Within TPSS, TaNbV2O10 (Pm) is found to have a conduction-band effective mass of 0.77 m_0. Within r²SCAN, BaFe2P2O8 (P-1) (+2.4% uniaxial strain along [010]) is found to have a largest local magnetic moment (spin contribution) of 3.647 μ_B, a strain energy of -0.012 meV per atom and a stress along the uniaxial loading direction (positive for tension) of -0.173 GPa. In experiments on unstrained BaFe2P2O8 (R-3), the ordered moment is 5 μB (for Fe, powder neutron diffraction). Li2Fe4OF8 (Cc) was studied in PBE+U, where its a equals 9.390 Å, its b-axis length equals 5.247 Å, its lattice parameter c equals 14.45 Å and its conventional unit cell angle β equals 91.90 degrees. Within LDA, Ca3SnCl8 (P3m1) is found to have a lowest optical-branch frequency at the BZ center (negative for an imaginary mode) of 20.96 cm⁻¹. Within r²SCAN, PtPd2NiSi2 (P3m1) (remark: doubtful: it includes the strain energy of another functional's geometry) is found to have a formation energy of -0.55 eV per atom. tetragonal perovskite KNbO3 (-2.4% biaxial strain in the (001) plane) was studied in r²SCAN (remark: doubtful: it relaxed to a cell whose proportions differ from the given one's by over 8%), where its mean atomic volume equals 12.9 Å3/atom. Experiment gives unstrained KNbO3 (P4mm) a volume of 12.98 Å³/atom (diffraction). Within HSEsol, Mn2NCl (R-3m) (remark: not the ground state) is found to have a largest local magnetic moment (spin contribution) of 3.816 μ_B. ordered Si2.5Ge0.5Sb4 (Pm) (+3% uniaxial strain along [100]) was studied in SCAN, where its calculated energy band gap equals 0.00 eV.